First-principles data

PBEsol predicts that ScAlO3 (R3m) has a V/N of 10 Å3/atom. Experimentally, ScAlO3 (Pnma) has a volume of 9.30 Å³/atom (diffraction).
PBEsol gives zinc-blende LiF (F-43m) a ΔHf of -2.9 eV per atom. When LiF (Fm-3m) is measured, the formation enthalpy is -3.197 eV/atom (single crystal, 298.15 K).